{"compound": "Li4Sr3Ge2Sb2", "space_group": "No. 71", "method": "r2SCAN+rVV10", "net spin moment [Bohr magnetons per atom]": 0.0}
{"compound": "Ca2BN2Cl", "space_group": "No. 166", "method": "HSE06", "theoretical direct gap Eg^dir [eV]": 4.58, "measured": "Ca2BN2Cl (Pnma): band gap 3.99 eV (powder, diffuse reflectance)"}
{"compound": "Hg4SiSe6", "space_group": "Cc", "method": "r2SCAN+rVV10", "theoretical EP at the smallest direct gap [eV]": 1.92}
{"compound": "PtSnS", "space_group": "No. 29", "method": "r2SCAN+rVV10", "electron band mass [m_0]": 0.25}